compound & symmetry & system & method & remark & result & experiment \\
\hline
CaGePt & Imm2, #44 & at 3 GPa & GGA-PBEsol & - & volume 18.8 Å³/atom & CaGePt (Pnma) at ambient pressure: volume 19.59 Å³/atom (diffraction) \\
AsMg$_2$Na$_2$Sb & P4/nmm, #129 & superlattice with 2/2 periodicity & PET-OMat-S (machine-learned potential) & - & shear modulus (Hill average) 17.12 GPa; Young's modulus (Hill average) 42.85 GPa; elastic constant C11 63.66 GPa; elastic constant C12 7.52 GPa; elastic constant C13 14.85 GPa; elastic constant C33 56.79 GPa & - \\
AlB2-type MgB2 & P6/mmm & +1.5% uniaxial strain along [11-20] & DFT-LDA & without LO-TO splitting & top optical phonon 706 cm-1 & - \\
Zr3V2Zn & P4/mmm & - & DFT-LDA & not the ground state; doubtful & volume 17.0 Å³/atom & - \\
InPdZr & Cmcm, #63 & - & r2SCAN+D3(BJ)-ATM & - & density of states within about 0.2 eV of the Fermi level 0.585 states/eV per atom & - \\
MoNi2 & C2/c & - & MACE-MPA-0 (machine-learned potential) & without LO-TO splitting & top optical phonon 223 cm-1 & - \\
Bi2Te3-type In$_2$Te$_3$ & - & uniaxial [0001] strain of +1.2% & rVV10 & without LO-TO splitting & top optical phonon 134 cm-1 & - \\
Ag$_2$BInSe$_4$ & I$\bar{4}$, #82 & - & PET-OMAD-S (machine-learned potential) & - & lowest optical phonon at the zone centre (negative if imaginary) 26.78 cm⁻¹; mean lattice thermal conductivity at 300 K 0.877 W/(m K); lattice thermal conductivity across the c axis at 300 K 0.916 W/(m K); lattice thermal conductivity along the c axis at 300 K 0.798 W/(m K); mean lattice thermal conductivity at 300 K with a single isotope of each element 0.883 W/(m K) & - \\
P$_2$PbZn & I$\bar{4}$2d, #122 & - & HSE & - & computed band gap 0.53 eV & - \\
Br$_3$I$_2$LiTl$_4$ & C2/m, #12 & - & r²SCAN & - & energy of formation -1.09 eV/atom & - \\
AuClSe & P$\bar{1}$, #2 & - & HSE06+D3(BJ) & - & volume 25.5 Å³/atom & - \\
Co$_2$Ge$_2$Zr & I4/mmm, #139 & +1.6% biaxial strain parallel to (110) & HSE & without LO-TO splitting & top optical phonon 341 cm-1 & - \\
Sn3Pb3Si2 & P3m1 & - & MS1 & - & density of states within about 0.2 eV of the Fermi level 0.202 states/eV per atom & - \\
RuY$_2$Zn$_2$ & I4/mmm, #139 & - & GGA-PBEsol & - & energy of formation -0.28 eV/atom & - \\
α-cristobalite GeO$_2$ & - & - & r2SCAN-L & - & volume 14.3 Å³/atom & GeO2 (P42/mnm): volume 9.21 Å³/atom (diffraction) \\
Ca$_2$S$_3$Sn & P$\bar{3}$m1, #164 & - & B3PW91 & - & computed smallest direct gap 2.781 eV & - \\